First-principles data

* Sn₂ZnO₃ (space group C2/m): DFT-PBEsol hole effective mass (harmonic mean over directions) 0.746 m₀
* NiTi (space group P2₁/m), silver replacing nickel (Ag_Ni), -1.5% equibiaxial strain parallel to (010), Ag doping level 25%: DFT-r2SCAN electronic DOS in a window of about ±0.4 eV centered on the Fermi energy 0.961 states/eV per atom
* TiPdSi₂ (space group Pmc2₁): DFT-PBEsol atomic volume 14.5 Å^3/atom
* Au₂O₃ (space group Fdd2): DFT-PBE (remark: doubtful: it includes the strain energy of another functional's geometry) E_f -0.08 eV atom⁻¹ [lab value: formation enthalpy = -12.98 kJ/mol (298 K)]
* HfZr₂Ti₃N₆ (space group C2/m): SevenNet-0 (machine-learned potential) bulk elastic modulus 276 GPa
* (100) CdSn₂O₃ surface (space group C2/m), 4.6 Å thick film: DFT-r2SCAN surface energy γ 0.77 J/m2
* InGaAl₄P₄As₂ (space group C2): PET-OMAD-S (machine-learned potential) atomic volume 21.9 Å^3/atom
* (010) orthorhombic ZnGeN₂ surface, 9.6 Å thick film: HSE06@PBE IP 6.97 eV
* (110) rock-salt ScN surface (space group Fm3̄m), 14.2 Å thick film: RPBE electronic DOS in a window of about ±0.2 eV centered on the Fermi energy 0.047 states/eV per atom
* (010) Hf₃ZrCN surface (space group Amm2), 3.8 Å thick film: DFT-PBEsol surface energy γ 2.31 J/m2
* TaMoS₄ (space group P6̄m2), arsenic replacing sulfur (As_S) (next to 3 Ta), 1 out of 16: optB86b-vdW (remark: doubtful: it includes the strain energy of another functional's geometry) substitution energy 2.42 eV
* InSi₂TaO₈ (space group I4̄m2), lead replacing indium (Pb_In), 1 out of 4: DFT-PBE substitution energy 2.99 eV
* YAlO₃ (space group R3̄c): DFT-PBE a 5.306 Å, cell length c 12.76 Å, ρ 5.250 g/cm3, mean distance to the closest neighbouring atom 1.976 Å, shortest nearest-neighbor distance 1.908 Å [lab value: YAlO3 (Pnma): density = 5.37 g/cm³ (298 K, Ce-activated)]
* MgZnSi2O6 (space group I222): r2SCAN+D3(BJ)-ATM E_f -2.74 eV atom⁻¹
* SnCuO₂ (space group P4mm), isolated sheet, number of layers: 2: rVV10 energy of cleavage 0.41 J/m2
* (110) InLiO surface (space group P4/mmm), 10.7 Å thick film: DFT-PBEsol calculated band-gap energy 0.00 eV
* FeB (space group Pnma): DFT (LDA) a 5.238 Å, cell parameter along the b axis 2.930 Å, cell length c 3.921 Å, ρ 7.356 g/cm3, mean distance to the closest neighbouring atom 1.939 Å, shortest nearest-neighbor distance 1.782 Å [lab value: a = 5.502, b = 2.948, c = 4.06 Å (300 K, diffraction, on the paper's own axes), density = 6.73 g/cm³ (orthorhombic, theoretical density)]
* NbTiS4 (space group P-6m2), neutral Nb vacancy, 24-atom cell, from the pure elements: PBE+D3(BJ) energy of formation 5.91 eV
* zinc-blende ZnSe (space group F-43m), (110) surface, 6.0 Å film: revPBE+D3(BJ) (remark: doubtful: it includes the strain energy of another functional's geometry) surface energy γ 0.69 J/m2 [lab value: surface energy = 0.6 J/m² ((110) face, fracture energy, fracture experiments)]
* ordered AlP₀.₂₅As₀.₇₅ (space group Amm2), neutral aluminum interstitial (Alᵢ), simulation box of 64 atoms: DFT-PBEsol calculated widest gap in the density of states around EF 0.486 eV, calculated E_gap (HOMO-LUMO) 0.000 eV
* Cd₄ZnHgTe₆ (space group Pm): DFT (LDA) (remark: doubtful: the gap is so narrow that the bands may be inverted) electron effective mass 0.02 m₀
* Mo3CrN4 (space group P-6m2): SevenNet-l3i5 (machine-learned potential) (remark: without LO-TO splitting) highest optical phonon frequency at Γ 607 cm^-1
* ordered Sr₀.₅Ca₀.₅CO₃ (space group R3̄): MACE-MPA-0 (machine-learned potential) bulk elastic modulus 68 GPa
* WGe2 (space group I4/mmm), (001) surface, 4.1 Å film: r2SCAN+rVV10 electron work function 4.66 eV